As measured, unstrained HfO2 (monoclinic, P21/c) has a smallest direct gap of 5.61 eV (powder, 300 K, diffuse reflectance). Calculations on monoclinic HfO2 (P21/c) (+3.38% shear strain between [001] and [010]) with GW (G0W0 from r2SCAN) yield a calculated min. direct gap of 5.924 eV.
Calculations on KTaAs2 (I-42d, no. 122) with PBEsol yield an atomic volume of 33.3 Å^3/atom.
With LDA, we obtain for AgAlSe2 (P-4m2, no. 115) (+2.4% biaxial strain in the (001) plane, other dimensions held) an E_strained − E_unstrained of 11.30 meV atom⁻¹ and a mean in-plane normal stress in the tension-positive convention of 3.000 GPa.
Calculations on CaVZnF6 (P312, no. 149) with PBEsol yield a ΔEf of -2.86 eV/atom.
With r²SCAN, we obtain for Nb4Se3S (P-6m2, no. 187) a DOS within ~0.4 eV of EF of 0.568 states/eV per atom, a Γ-point frequency of the computational cell's topmost phonon branch of 370.6 cm^-1 and a ΔE_mix vs. P-6m2 NbS and P-6m2 NbSe of -22.59 meV atom⁻¹.
With PBEsol, we obtain for K5CuSbAs (R3m, no. 160) (remark: without LO-TO splitting) a highest Γ-point phonon frequency of 268 cm^-1.
With r²SCAN, we obtain for HfZr2N3 (P-6m2, no. 187) an intrinsic resistivity at 300 K of 20.8 uOhm cm.
Calculations on CaLaPdZn2 (Imm2) (+2.4% biaxial strain in the (100) plane, other dimensions held) with HSE06 (remark: without LO-TO splitting) yield a highest Γ-point phonon frequency of 200 cm^-1.